Simulation summary

orthorhombic CoAgSn8 (space group C222) / vdW-DF-cx / volume 24.3 Å³ per atom
A15 Nb3Ge (space group Pm-3n) / PBE / volume 17.2 Å³ per atom; vs observed: volume 17.25 Å³/atom (diffraction)
Si3TiO8 (space group Cmmm) / PBE / volume 10.7 Å³ per atom
demicheleite-(Br) (BiSBr) (space group Pnma), -1.5% biaxial strain in the (100) plane / PET-OMAD-S+D3(BJ) (machine-learned potential) / volume 24.4 Å³ per atom; vs observed: unstrained BiSBr (Pnma): volume 26.00 Å³/atom (diffraction)
trigonal LiAgB2Si2 (space group P-3m1) / PBEsol / volume 13.1 Å³ per atom
tetragonal Sr2CaTi3O9 (space group P4/mmm), under an applied pressure of 4.5 GPa / PBEsol / volume 11.4 Å³ per atom
trigonal ordered Ge0.625Si0.375 (space group P3m1) / PBE / volume 22.5 Å³ per atom
InVP2Br2 (space group P-6m2), -0.5% biaxial strain in the (0001) plane / LDA / volume 21.6 Å³ per atom
spinel ZnGa2O4 (space group Fd-3m), +2% uniaxial strain along [111] / PBEsol / volume 10.5 Å³ per atom
trigonal CdZn5S6 (space group P3m1), +3% (0001) biaxial strain / Stillinger-Weber (force field) / volume 21.2 Å³ per atom
orthorhombic AuTe2I (space group Pmma), +1% [001] uniaxial strain / PBE / volume 32.4 Å³ per atom; vs observed: unstrained AuTe2I (Pmma): volume 30.24 Å³/atom (diffraction)
monoclinic GeSi2 (space group C2/m), +3.6% [100] uniaxial strain / PBEsol / volume 21.5 Å³ per atom